First-principles data

When trigonal HfTi₃MoTe₁₀ in P3m1 is calculated with r²SCAN+rVV10, the calculated band gap is 0.00 eV.

When cubic TiWCo₆ in Fm3̄m is calculated with LDA, the volume is 10.8 Å³ per atom.

When trigonal W₃ZrS₇Te in P3m1 is calculated with rev-vdW-DF2, the density of states within about 0.4 eV of the Fermi level is 0.164 states/eV per atom.

We ran r2SCAN on In7P2As3Sb2 in Cm and found that its density is 5.372 g/cm³, its mean distance to the nearest neighbour is 2.634 Å, its lattice constant a is 31.23 Å, its lattice constant b is 4.368 Å, its lattice constant c is 6.166 Å and its β of the conventional cell is 101.4 °.

When C2H6S2 in P212121 is calculated with r²SCAN+D3(BJ)-ATM, the hole mass (harmonic mean over directions) is 3.668 m_e.

When orthorhombic KNaTa₂O₆ in Amm2 (+3% equibiaxial strain in (100), other strain components zero) is calculated with HSE06@PBE, the calculated smallest direct gap is 4.610 eV.

We ran r2SCAN on tetragonal Cs₂CdF₄ in I4/mmm and found that its shear modulus (Hill average) is 14.90 GPa, its Young's modulus (Hill average) is 39.63 GPa, its elastic constant C11 is 73.82 GPa, its elastic constant C12 is 22.03 GPa, its elastic constant C13 is 23.48 GPa and its elastic constant C33 is 64.56 GPa.

We ran optB88-vdW on trigonal BaZnO₂ in P3₁21 and found that its calculated smallest direct gap is 2.521 eV.

We ran r2SCAN on monoclinic NaCuH₂S₂ in Pm and found that its density is 2.640 g/cm³, its mean distance to the nearest neighbour is 1.713 Å, its lattice constant a is 4.043 Å, its lattice constant b is 4.095 Å, its lattice constant c is 5.825 Å and its β of the conventional cell is 95.30 °.

We ran r2SCAN on Ba2LaNbO6 in C2/m and found that its volume is 16.2 Å³ per atom. Measurements on Ba2LaNbO6 (C2/m) find a volume of 15.61 Å³/atom (300 K, diffraction).

When t-HfO₂ is calculated with r2SCAN (remark: doubtful), the hole mass (harmonic mean over directions) is 1.240 m_e.

We ran rev-vdW-DF2 on orthorhombic CrSBr in Pmmn (using the CrSCl cell parameters) and found that its mean distance to the nearest neighbour is 2.389 Å and its mean distance from the Br site to its 2 nearest neighbours is 2.466 Å.

When monoclinic Fe₃Ni₇ in C2/m is calculated with PET-OMat-S (machine-learned potential), the volume is 11.1 Å³ per atom.

When CuAlTe2 in Fdd2 is calculated with evGW0@PBEsol, the calculated band gap is 2.15 eV. When CuAlTe2 (I-42d) is measured, the band gap is 2.06 eV.

When tetragonal Na₄WO₅ in I4 is calculated with SevenNet-l3i5 (machine-learned potential), the bulk modulus is 41 GPa.

When rhombohedral InGa₆P₇ in R3 is calculated with MACE-MPA-0+D3(BJ) (machine-learned potential), the formation energy is -0.37 eV per atom.